r²SCAN+rVV10 gives Pb2ZrTiO6 (P4/mmm) a mean atomic volume of 13.2 Å3/atom.
DFT-PBE predicts that PtNiSi2 (P21) (+2% biaxial strain in the (001) plane) has a mean atomic volume of 14.0 Å3/atom.
DFT (LDA) predicts that Ge2BiGaS5 (P3m1) (P = 6 GPa) has a mean atomic volume of 18.2 Å3/atom.
DFT-PBEsol gives LaYO3 (P3m1) a mean atomic volume of 14.6 Å3/atom.
Measurements on YAlO3 (P63/mmc) find a volume of 12.34 Å³/atom (diffraction). DFT-PBEsol predicts that YAlO3 (Pnma) has a mean atomic volume of 10.1 Å3/atom.
DFT-PBE predicts that SrHf7 (Pmm2) ((001)-plane biaxial strain: +0.75%) has a mean atomic volume of 24.5 Å3/atom.
DFT-PBEsol gives HfTiSi4 (Amm2) (-1% [100] uniaxial strain) a mean atomic volume of 14.9 Å3/atom.
PBE+D3(BJ) gives Al4TeSe2S (P3m1) a mean atomic volume of 25.1 Å3/atom.